{"formula": "tetragonal PdHf2Te2", "sg": "No. 139", "xc": "DFT (r2SCAN)", "ρ [g/cm3]": 9.91, "signed distance to the hull of all other phases (positive above) [meV per atom]": 215, "cohesive energy Ec [eV per atom]": 4.93, "N(EF) [per eV per atom]": 0.53}
{"formula": "Br adsorbed on the Si-terminated 3C-SiC(111) surface", "xc": "VASP (PBE)", "reaction energy for surface grafting [eV per site]": 0.424}
{"formula": "MgZn3Se3Te on −0.3%-strained In2PAs (cation first, with As–Zn pairs)", "xc": "Our DFT code (LDA)", "remark": "positive if it keeps its carrier in the second material", "conduction band offset (CBO) [eV]": 0.283}
{"formula": "hexagonal KAs4O6Cl", "sg": "No. 191", "xc": "optB86b-vdW", "ρ [g/cm3]": 3.68, "signed distance to the hull of all other phases (positive above) [meV per atom]": -14}
{"formula": "GaN with 10^15.8 magnesium dopant atoms per cubic centimetre, synthesized at 1400 °C with the anion share set to 1", "xc": "VASP (PBEsol with hybrid band edges)", "acceptor ionization energy [eV]": 0.529}
{"formula": "Ca2Si", "sg": "P63/mmc", "case": "(0001) surface, another cut", "xc": "DFT (r2SCAN)", "γ_surf [J m-2]": 0.90}
{"formula": "hexagonal NaSrAs", "sg": "No. 189", "xc": "r²SCAN+rVV10", "magnetic moment per atom [μB per atom]": 0.00}
{"formula": "orthorhombic HgZn2F6", "sg": "No. 60", "xc": "r²SCAN+rVV10", "effective mass of electrons [m0]": 0.48}
{"formula": "LaYRu3Ir", "sg": "P-3m1", "case": "(0001) surface, another cut", "xc": "DFT (PBE)", "γ_surf [J m-2]": 1.34}
{"formula": "BCl3, 200 °C", "xc": "PySCF (B3LYP, small basis)", "reaction energy on oxide [eV]": -0.56, "log10 selectivity towards oxide": -2.90, "log₁₀(exposure to coat the hole/(Pa·s))": 3.21, "log10 of the fractional coverage of the slower surface": -2.41}
{"formula": "orthorhombic Ag2S", "sg": "No. 63", "xc": "r²SCAN+rVV10", "volume [Å³ per atom]": 19.4, "expt.": "Ag2S (P21/c): volume = 18.90 Å³/atom (diffraction)"}
{"formula": "tetragonal Cs3NaW2O8", "sg": "No. 81", "xc": "DFT (r2SCAN)", "enthalpy of formation [eV per atom]": -2.30}
{"formula": "cubic Rb2BeSiO4", "sg": "No. 216", "xc": "DFT (r2SCAN)", "magnetic moment per atom [μB per atom]": 0.00}
{"formula": "monoclinic CaPb2O2Br2", "sg": "No. 12", "xc": "rev-vdW-DF2", "volume [Å³ per atom]": 24.3}
{"formula": "orthorhombic YPb2", "sg": "No. 63", "xc": "DFT (PBE)", "volume [Å³ per atom]": 29.1, "expt.": "volume = 27.77 Å³/atom (diffraction)"}
{"formula": "RhSeF", "sg": "C2/m", "case": "(100) surface", "xc": "r²SCAN+rVV10", "E_vac − E_VBM [eV]": 5.87}
{"formula": "hexagonal YPtSn", "sg": "No. 189", "xc": "DFT (r2SCAN)", "enthalpy of formation [eV per atom]": -1.18}
{"formula": "iridium on the (110) surface of silicon", "xc": "Our DFT code (PBE)", "n-type SBH [eV]": 0.707, "W_sep [J m-2]": 6.07, "Schottky pinning parameter S": 0.092, "expt.": "Ir on Si: Schottky barrier for electrons = 0.93 eV (n-type Si, contact is silicide formed by reaction of the metal)"}
{"formula": "rhombohedral SrCa2YNi8", "sg": "No. 160", "xc": "DFT (r2SCAN)", "enthalpy of formation [eV per atom]": -0.12}
{"formula": "cubic LiNiSn2", "sg": "No. 225", "xc": "r²SCAN+rVV10", "volume [Å³ per atom]": 17.1}
{"formula": "LuPaAsTe2", "sg": "Cmcm", "xc": "DFT (r2SCAN)", "volume [Å³ per atom]": 29.1}
{"formula": "rhombohedral Li2Er8H8S9", "sg": "No. 160", "xc": "hybrid DFT (HSE06)", "remark": "4f levels left out", "computed minimum direct energy gap [eV]": 2.42}
{"formula": "CN|Ge3|NC at +1.5% strain with 20×10¹² electrons per cm²", "xc": "VASP (PBE, rigid bands)", "Stark shift ΔEg [meV]": -24}
{"formula": "Rb2CuHS2", "sg": "P21/m", "case": "(100) surface", "xc": "r²SCAN+rVV10", "γ_surf [J m-2]": 0.30}
{"formula": "Sc3Si5/Si interface at a doping concentration of 3 × 10²⁰ cm⁻³", "xc": "Our DFT code (LDA)", "n-type SBH [eV]": -0.0209, "W_sep [J m-2]": 2.85, "penetration of EF into the bands of the slab [eV]": 0.021, "log10 of the p-type contact resistance-area product [Ω cm²]": -8.54}
{"formula": "cubic Mg4B6O13", "sg": "No. 217", "xc": "DFT (r2SCAN)", "enthalpy of formation [eV per atom]": -2.78}
{"formula": "TlCuBrCl2", "sg": "I4/mcm", "xc": "PET-MAD corrected by r²SCAN+rVV10, by classical dynamics", "remark": "an upper limit", "base-10 logarithm of the tracer self-diffusion coefficient of copper at 600 K with no defects introduced (value or upper bound) [log₁₀ of cm²/s]": -8.27}
{"formula": "orthorhombic K3Cd2F7", "sg": "No. 36", "xc": "r²SCAN+rVV10", "computed energy band gap [eV]": 4.40}
{"formula": "tetragonal LaAgSi", "sg": "No. 109", "case": "(112) facet", "xc": "RPBE", "activation barrier Ea for dissociating gaseous NH3 on the surface, calculated with the RPBE functional [eV]": 0.39, "ΔE‡(NH3* dissociation, RPBE) [eV]": 1.02, "RPBE transition-state energy for NH3 dissociation [eV]": 0.39, "RPBE molecular adsorption energy of NH3 [eV]": -0.63, "RPBE dissociative adsorption energy of NH3 (adjacent fragments) [eV]": -0.63}
{"formula": "Li2SnF6", "sg": "P-31m", "xc": "hybrid DFT (HSE06)", "computed minimum direct energy gap [eV]": 7.90}
{"formula": "Pt2Mo-type MoNi2", "xc": "DFT (r2SCAN)", "volume [Å³ per atom]": 12.0}
{"formula": "orthorhombic KCuO2", "sg": "No. 63", "xc": "hybrid DFT (HSE06)", "computed minimum direct energy gap [eV]": 3.36}